According to r2SCAN, substitutional tungsten on the silver site (W_{Ag}) (5-fold site) in Ag6GeSO8 (I41/amd, no. 141) (site fraction 1/12) has a unit cell dimension c of 18.90 Å, a mean distance between the dopant and its 2 nearest neighbours of 1.874 Å and a change in average atomic volume of 0.628 %.

According to r2SCAN, tetragonal rutile vanadium dioxide has a cell volume per atom of 9.8 Å³/atom. Measurements on it find a volume of 9.77 Å³/atom (diffraction).

According to r2SCAN, substitutional iodine on the tellurium site (I_{Te}) (next to 3 Ge and 3 Sc) in a sheet of ScGeTe3 (site fraction 1/12) has a cell parameter a of 4.020 Å, a unit-cell edge length b of 7.328 Å, a geometric thickness (center to center of the outermost atoms) of 7.225 Å, a mean distance between the dopant and its 6 nearest neighbours of 3.202 Å and an areal strain based on area per atom of 1.493 %.

According to PBEsol, substitutional nickel on the magnesium site (Ni_{Mg}) in NaCl-type magnesium selenide (site fraction 1/27) has a ΔE_sub of 3.10 eV.

According to r2SCAN-L, the (010) face of Ti-Ta-Nb compound Ti2TaNb3 (P-1, no. 2) (film 10.7 angstroms in thickness) has a work function φ of 3.67 eV.

According to r2SCAN, the Sr-Pt-Zn compound SrPt2Zn3 (P6/mmm, no. 191) has a cell parameter a of 5.576 Å and a unit cell dimension c of 4.086 Å.

At the MACE-MPA-0 (machine-learned potential) level, Fe4Co6NiPd5 (P-1) (remark: doubtful: the cells may differ in a second way, such as a distortion that only some of them made, so their differences needn't come from the stated change) shows a formation energy referenced to the C2/m phases of Fe2Co3Ni3 and Fe2Co3Pd3 of 15.24 meV atom⁻¹.

At the rev-vdW-DF2 level, the (010) surface of Mg2Zn2S3Te (Cm) (4.0 Å film) shows a calculated minimum direct band gap of 2.958 eV.

At the PBEsol level, the Ba-Au-Ga-Al compound BaAu2GaAl (I-4m2, no. 119) (remark: without LO-TO splitting) shows a maximum zone-center phonon frequency (no LO-TO splitting) of 234 cm-1.

According to MS-B86bl, a neutral Ti vacancy (site 1 of 2) in ZrTi4N2 (R-3m) (28-atom cell) has a near-Fermi-level density of states (DOS, window half-width ≈ 0.4 eV) of 0.817 states/eV per atom.

According to HSE06, lithium iridium oxide (Li5IrO4) (C2/m, no. 12) has a largest local spin magnetic moment μ_spin of 1.451 μ_B.

According to rSCAN, the (101) face of Rb2TeBr6 (rubidium hexabromotellurate) (I4/m, no. 87) (film 18.6 angstroms in thickness) has a calculated minimum direct band gap of 2.506 eV.

According to PBEsol, the V-Rh-Pd compound V5Rh4Pd (P4/mmm, no. 123) has an elastic constant C33 of 406.9 GPa, an elastic constant C44 of 134.8 GPa and a ν (Hill average) of 0.305.

According to r2SCAN, substitutional iridium on the cobalt site (Ir_{Co}) (site 1 of 2) in calcium cobalt oxide (Ca3Co2O6) (R-3c, no. 167) (site fraction 1/8) (remark: doubtful: the run may have ended in a false, metastable or unconverged electronic or spin state) has a calculated widest band gap in the vicinity of the Fermi level of 1.584 eV and a calculated HOMO-LUMO gap of 0.127 eV. As measured, Ca3Co2O6 (R-3c) has a band gap of 1.55 eV (film, 100 nm, optical absorption).

According to TM, scandium zirconium oxide (Sc6Zr2O) (C2/m, no. 12) (remark: doubtful: it includes the strain energy of another functional's geometry) has a heat of formation of -0.64 eV per atom.

At the SCAN+rVV10 level, the (100) face of Ta-Mo compound Ta4Mo3 (C2/m, no. 12) (film 10.1 angstroms in thickness) shows a near-Fermi-level density of states (DOS, window half-width ≈ 0.2 eV) of 0.817 states/eV per atom.